Calculated properties

| Crystal | Symmetry | Functional | r2SCAN high-frequency relative permittivity | measured |
|---|---|---|---|---|
| zinc germanium dinitride (ZnGeN2) | P-4m2 | DFT (r2SCAN) | 5.73 | - |
| BCdCuS3 | Cc | DFT (r2SCAN) | 7.79 | - |
| famatinite-type In0.25Ga0.75N | - | DFT (r2SCAN) | 6.12 | - |
| VOF3 | I41/a | DFT (r2SCAN) | 2.56 | - |
| BeO3Si | Ibam | DFT (r2SCAN) | 2.53 | - |
| zirconium orthogermanate (ZrGeO4) | I41/amd | DFT (r2SCAN) | 4.16 | - |
| CoAl(BO3)2 | R-3 | DFT (r2SCAN) | 4.40 | - |
| Ge2O10Po3 | P-1 | DFT (r2SCAN) | 5.20 | - |
| MgAl2O4 | P4122 | DFT (r2SCAN) | 2.96 | MgAl2O4 (Fd-3m): electronic permittivity 2.77 (300 K, infrared reflectance) |
| MgSiO3 post-perovskite | Cmcm | DFT (r2SCAN) | 3.18 | MgSiO3 (Pbca): electronic permittivity 2.76 (along a, 60 K, polarised infrared reflectance) |
| Rb3K3BaHfNb6O21 | P1 | DFT (r2SCAN) | 4.84 | - |
| ordered chalcopyrite zinc tin diphosphide | - | DFT (r2SCAN) | 10.56 | electronic permittivity 8.08 (chalcopyrite, 300 K) |
| boron nitride (BN) | P63mc | DFT (r2SCAN) | 3.14 | BN (F-43m): electronic permittivity 4.5 |
| Hg3V2O6 | P-1 | DFT (r2SCAN) | 8.29 | - |
| beryllium molybdate (BeMoO4) | I-4 | DFT (r2SCAN) | 2.52 | - |
| AlCdCuTe4Zn | I-4 | DFT (r2SCAN) | 8.17 | - |
| O12Sc4Ti3 | R3m | DFT (r2SCAN) | 4.72 | - |
| lutetium oxyselenide (Lu2O2Se) | P-3m1 | DFT (r2SCAN) | 5.27 | - |
| pyrochlore tungstic oxide | - | DFT (r2SCAN) | 5.34 | WO3 (P21/c): electronic permittivity 5 (300 K) |
| LiBaAlSb2 | P3m1 | DFT (r2SCAN) | 12.78 | - |
| Hg3ZnAu8O16 | P-4 | DFT (r2SCAN) | 7.82 | - |
| ordered Zr0.75Ti0.25O2 | I-42m | DFT (r2SCAN) | 5.26 | - |
| BiO9V3 | C2/m | DFT (r2SCAN) | 6.24 | - |
| InGeSiP | Cc | DFT (r2SCAN) | 13.39 | - |
| Hg2SnSiP4 | I-4 | DFT (r2SCAN) | 13.20 | - |
| SrPtH4 | I4/mcm | DFT (r2SCAN) | 4.87 | - |
| Mg2OS | Pmmn | DFT (r2SCAN) | 4.14 | - |
| AsGeO6Y | P21/m | DFT (r2SCAN) | 3.50 | - |
| zircon-type ZrSiO4 | - | DFT (r2SCAN) | 3.88 | electronic permittivity 3.84 (zircon, at optical frequencies, approximate) |
| Ge3O8Zn2 | P4332 | DFT (r2SCAN) | 3.68 | - |
| AsGe4In4P3Si4 | P21 | DFT (r2SCAN) | 12.14 | - |
| Be2O3Zn | Imm2 | DFT (r2SCAN) | 3.38 | - |